Calculated properties

AlB₆N₇ (R3, no. 146) by PET-OMat-S (machine-learned potential) => polycrystalline shear modulus in the Voigt-Reuss-Hill approximation 75.87 GPa, modulus of elasticity (Hill average) 189.8 GPa, elastic stiffness coefficient c11 615.1 GPa, elastic stiffness coefficient c12 148.4 GPa, elastic stiffness coefficient c13 60.72 GPa, elastic stiffness coefficient c33 51.76 GPa
Cs2MgGeS4 (I-42m) by BLYP+D3 => mh* (harmonic average over directions) 1.039 mₑ, polycrystalline shear modulus in the Voigt-Reuss-Hill approximation 8.15 GPa, modulus of elasticity (Hill average) 21.69 GPa, elastic stiffness coefficient c11 37.91 GPa, elastic stiffness coefficient c12 10.60 GPa
Mg₂GeO₄ (Cmc2₁, no. 36) by GGA-PBEsol => formation energy from the elements -2.4 eV per atom
TlLiNaPO₄ (I4̄, no. 82) by LDA (remark: doubtful) => mh* (harmonic average over directions) 0.896 mₑ
B₇N₄P₃ (I4̄m2, no. 119) by HSE06 => calculated energy band gap 1.5 eV
AlLuZnSe₄ (I4̄, no. 82), at 2 GPa by LDA => mean atomic volume 21 Å³ per atom
CsH₃Zn₂S₂O₁₀ (C2/m, no. 12) by SevenNet-0 (machine-learned potential) => polycrystalline shear modulus in the Voigt-Reuss-Hill approximation 15.13 GPa, modulus of elasticity (Hill average) 37.89 GPa, ν (Hill average) 0.252, polycrystalline P-wave velocity 3.708 km s⁻¹, aggregate shear-wave velocity VS 2.134 km s⁻¹, Debye temperature derived from elastic moduli 295.4 K
In₄Cu₃Co (P4/mmm, no. 123) by GGA-PBEsol => DOS near EF (about ±0.2 eV) 0.379 states/eV per atom, spin polarization near the Fermi level -26.70 %, maximum local spin moment 0.738 μ_B
Ir₃Cr (Pm3̄m, no. 221) by BEEF-vdW => elastic stiffness coefficient c12 190.2 GPa, elastic stiffness coefficient c44 252.7 GPa, maximum local spin moment 1.869 μ_B, ν (Hill average) 0.214, polycrystalline P-wave velocity 5.537 km s⁻¹, aggregate shear-wave velocity VS 3.341 km s⁻¹
Zn₃Sr₂Ge₅ (P4̄m2, no. 115) by BEEF-vdW => mean atomic volume 23 Å³ per atom
Co₃SmB₂ (P6/mmm, no. 191), -3.6% uniaxial strain along [0001] by GGA-PBEsol => mean atomic volume 11 Å³ per atom [lab value: unstrained Co3SmB2 (P6/mmm): volume 11.29 Å³/atom (diffraction)]
RhCs₂Cl₅ (P4/mmm, no. 123) by SCAN+rVV10 => DOS near EF (about ±0.2 eV) 0.505 states/eV per atom, maximum local spin moment 0.195 μ_B